Calculated properties

1. carbon (No. 227): DFT-PBE (remark: without LO-TO splitting) top zone-centre optical mode 1291 cm-1; vs experiment: highest zone-centre phonon 1332 cm⁻¹ (diamond, single crystal, Raman)
2. ordered CoGe0.5Si0.5 (No. 4): DFT-PBEsol average distance from the Co site to its 13 nearest neighbors 2.563 angstrom
3. Sr3MgFe2O6 (P4/mmm): r2SCAN+rVV10 magnetization M 0.62 μ_B/atom
4. 1T-SnSe2 (P-3m1), +1.5% uniaxial strain along [11-20]: PBE+D3 lowest zone-centre optic mode frequency (negative when imaginary) 119.7 cm-1
5. Na2TaAsO6 (No. 148): MACE-MPA-0 (machine-learned potential) heat of formation -2.15 eV atom⁻¹
6. Pb6SeTe5 (No. 164), uniaxially strained by -1% along [11-20]: GFN1-xTB (tight binding) strain energy 0.492 meV per atom, uniaxial stress (tension positive) -0.539 GPa
7. InAlAsSb (Pm): DFT-r2SCAN volume per atom 28.8 Å³/atom
8. ordered W0.25Mo0.75S1.75Se0.25 (No. 156), +2% (0001) biaxial strain: vdW-DF-C09 (remark: doubtful: the gap is so narrow that the bands may be inverted) directionally averaged hole effective mass (harmonic mean) 0.740 m_e
9. Hf3N4 (Fd-3m): WC theoretical energy gap 0.84 eV; vs experiment: Hf3N4 (cubic Th3P4 type, I-43d): band gap 1.8 eV (nearly direct; spectroscopy combined with theory, soft X-ray spectroscopy)
10. HfSSe (No. 12): rev-vdW-DF2 volume per atom 23.7 Å³/atom
11. Ti3Pd3GeSi2 (No. 189), -3.6% biaxial (0001) strain at constant perpendicular cell length: SCAN D(E) averaged from about 0.2 eV below to about 0.2 eV above E_F 0.478 states/eV per atom
12. 3R-silver indium oxide: PBE+D3(BJ) theoretical energy gap 0.19 eV; vs experiment: band gap 1.9 eV (α, delafossite)
13. GaF3 (R-3c): PET-OMat-S (machine-learned potential) volume per atom 12.5 Å³/atom; vs experiment: volume 11.77 Å³/atom (293 K, diffraction)
14. SnPt2Te6 (P-3m1), -2.4% uniaxial strain along [0001], other dimensions held: optB88-vdW D(E) averaged from about 0.2 eV below to about 0.2 eV above E_F 0.477 states/eV per atom, strain energy 2.523 meV per atom, uniaxial stress (tension positive) -1.253 GPa
15. SrZnAsI (No. 25): TPSS (remark: doubtful: it includes the strain energy of another functional's geometry) heat of formation -0.74 eV atom⁻¹
16. ordered ZnSe0.25Te0.75 (No. 99): DFT-PBE (remark: doubtful: it includes the strain energy of another functional's geometry) heat of formation -0.37 eV atom⁻¹